Simulation summary

r²SCAN run on Li₂MgZrO₄ (I4̄m2, tetragonal) finished: formation energy from the elements = -2.9 eV per atom
r²SCAN run on Ba₃Lu₂O₅Te (P4/mmm, tetragonal) finished: optical permittivity ε_opt = 4.68, frequency of the lowest Γ-point optical mode = 31 cm^-1, max. Gamma-point phonon frequency (incl. LO/TO splitting) = 746 cm^-1, lowest polar phonon frequency = 31 cm^-1, birefringence Δn at zero frequency = 1.23
G₀W₀@r2SCAN run on Hf₃SnO₈ (P2, monoclinic) finished: calculated Eg^dir (G0W0, no excitonic effects) = 6.26 eV
r2SCAN with independent particles and HSE06's gap, where absorption reaches 1 per μm run on Cs₄KLiGa₂F₁₂ (R3̄m, rhombohedral) (remark: 0.31 eV above the gap) finished: photon energy at which the absorption coefficient reaches 1 μm⁻¹ = 9.00 eV
r²SCAN run on Na₂Te₄O₉ (P1̄, triclinic) finished: compression modulus = 31 GPa
Boltzmann equation in r2SCAN+rVV10 run on HgZnTeSe (R3m, rhombohedral) finished: fractional contribution of intermode tunnelling to κph at T = 300 K from the phonon Boltzmann equation in r2SCAN = 4.95 %, max-to-min anisotropy ratio of the phonon thermal conductivity at 300 K from r²SCAN BTE calculations = 1.83, lattice thermal conductivity along the least conductive direction at 300 K (BTE, r2SCAN) = 0.91 W/mK, r2SCAN BTE mode-averaged phonon linewidth normalized by frequency at 300 K = 4.95 %, average κ_lat (r2SCAN+vdW, 300 K) = 1.41 W/mK
r²SCAN run on Sr₄BiAsO (I4mm, tetragonal) finished: magnetic moment = 0.0 μB/atom
PBEsol run on WC-type NbN finished: ρph(300 K) along the most conductive axis = 27.55 micro-ohm cm, electrical resistivity anisotropy ratio (max/min) = 1.40, Ziman resistivity ρe-ph at T = 77 K = 2.02 micro-ohm cm, temperature coefficient of the phonon-limited resistivity at 300 K = 0.511 % per K, Drude relaxation time at 300 K = 56.9 fs, Drude plasma frequency ωp from PBEsol = 1.68 eV; vs experimental value: NbN (Fm-3m): plasma energy 7.17 eV (film, 295 K, Drude-Lorentz fit to published optical spectra)
r2SCAN+rVV10 run on (0001) Zr₂GeTe surface (P6₃/mmc, hexagonal) finished: WF = 4.6 eV
r2SCAN+U run on FeWO₄ (P1̄, triclinic) finished: calculated density = 7.45 g cm⁻³, decomposition energy ΔEd (compound minus competing phases) = -79 meV/atom; vs experimental value: FeWO4 (ferberite, P2/c): density 7.5 g/cm³ (specific gravity)
r²SCAN run on BeSiAsP (Cc, monoclinic) finished: a-axis lattice thermal conductivity at 300 K (r2SCAN, phonon BTE) = 74.57 W/mK, BTE-calculated b-direction phonon thermal conductivity κph at 300 K in r2SCAN = 74.67 W/mK, c-axis lattice thermal conductivity at 300 K from the Boltzmann transport equation with r2SCAN = 79.79 W/mK, mean free path above which phonons carry half of the heat at 300 K (Boltzmann transport, r²SCAN) = 557.7 nm, r2SCAN-BTE orientationally averaged lattice thermal conductivity at 300 K in the isotopically pure limit = 76.57 W/mK, fractional four-phonon contribution to the inverse lifetime of heat-carrying phonons at 300 K from Boltzmann transport theory at the r2SCAN level = 5.3 %
r²SCAN run on BaAlBO₄ (P2₁/c, monoclinic) finished: calculated density = 3.80 g cm⁻³, decomposition energy ΔEd (compound minus competing phases) = 108 meV/atom, cohesive energy of the solid = 6.32 eV per atom
r2SCAN+rVV10 run on (2 1 1) In₄GeSb₂Te surface (I4̄2m, tetragonal) finished: γ_surf = 0.6 J/m²
strained cells' stresses (r2SCAN+rVV10) run on CuGaTeS (Cc, monoclinic), temperature: 600, bands: hse06, carriers: electrons, doping: 19 finished: P-wave modulus (AMSET input) = 115 GPa
r²SCAN run on YPdTl (P-62m) finished: calculated density = 9.98 g cm⁻³, decomposition energy ΔEd (compound minus competing phases) = -30 meV/atom, cohesive energy of the solid = 4.16 eV per atom, N(EF) = 0.74 per eV per atom
r²SCAN run on (101̄0) SrAl₂O₄ surface (P6₃, hexagonal) finished: γ_surf = 1.6 J/m²
derived from AMSET without the carriers' screening of phonons (r2SCAN's bands fitted to HSE06's, with spin-orbit coupling), and from the phonons' Boltzmann equation (r2SCAN+rVV10) run on CaCu2S2 (P-3m1) finished: figure of merit zT at 600 K and optimal electron doping, with κl scaled from its 300 K value = 0.263
r²SCAN run on Zn2GeSe4 (I-42m) finished: max. k_t² = 0.051 %, d33,max = 1.0 pC/N, highest longitudinal piezoelectric stress constant = 0.06 C m⁻², maximum e31,f = 0.10 C m⁻², maximum longitudinal piezoelectric voltage coefficient = 12.3 mV m/N, largest ratio of the squared effective piezoelectric coefficient e31,f to the absolute permittivity = 0.1 GPa
r²SCAN run on Sr5Nb4O15 (P-3m1) finished: calculated density = 5.45 g cm⁻³, decomposition energy ΔEd (compound minus competing phases) = 15 meV/atom, cohesive energy of the solid = 6.42 eV per atom; vs experimental value: Sr5Nb4O15 (phase not stated): density 5.49 g/cm³ (from XRD lattice parameters)
r²SCAN run on Ti3SnN2 (P63/mmc), (20-23) surface finished: γ_surf = 1.4 J/m²
HSE06 run on NaCl-type BaPo finished: calculated minimum direct band gap = 2.59 eV
rev-vdW-DF2 run on Sr₂Ga₂I (P6₃/mmc, hexagonal) finished: magnetic moment = 0.0 μB/atom
r²SCAN run on Ta2Ni3Se8 (Pbam), temperature: 300, carriers: holes, doping: 19 finished: AMSET peak σS² along the most favorable axis divided by σS² along the least favorable axis at equal p-type doping and 300 K = 11.1, p-type zT_max at 300 K for an assumed κ_lat = 0.40, deformation potential constant for holes = 1.3 eV, high-frequency dielectric constant used as input to AMSET = 14.5, static dielectric constant εs (AMSET input) = 16.3, effective polar optical phonon energy = 17 meV
HSE06 run on In₂TeSe₄ (I4/m, tetragonal) finished: calculated VBM–CBM gap = 2.0 eV
r²SCAN run on Na₆Au₂Zn (R3̄m, rhombohedral) finished: formation energy from the elements = -0.2 eV per atom
r²SCAN run on (1 0 2̄) La₂IrO₆ surface (P2₁/c, monoclinic) finished: γ_surf = 0.7 J/m²
Meep, on r2SCAN+rVV10 run on ZnGaSnSb₃ (Imm2, orthorhombic) finished: WGP ER (λ = 193 nm) = 11.2 dB, wire-grid transmission for the passed polarisation at 193 nm = 28 %
G₀W₀@r2SCAN run on Mg₂ZnS₃ (Cc, monoclinic) finished: calculated G₀W₀ quasiparticle gap to which the spectrum is aligned = 4.88 eV, calculated electronic energy gap Eg in the G0W0 approximation = 4.88 eV
r2SCAN+rVV10 run on MgRh2 (Pnma) finished: ωp,a = 3.08 eV, ωp (E ∥ b) = 3.63 eV, unscreened plasma frequency along c = 3.06 eV, free-carrier plasma frequency along the direction where it is highest = 3.63 eV
r²SCAN run on Ti4Zn2O (C2/m) finished: magnetic moment = 0.0 μB/atom
HSE06 run on Bi3ScSe6 (P21/m) finished: calculated minimum direct band gap = 1.43 eV
Meep, on r2SCAN run on Hf₅Pb₂ (Cmcm, orthorhombic) finished: WGP ER (λ = 365 nm) = 27.4 dB, wire-grid transmission for the passed polarisation at 365 nm = 65 %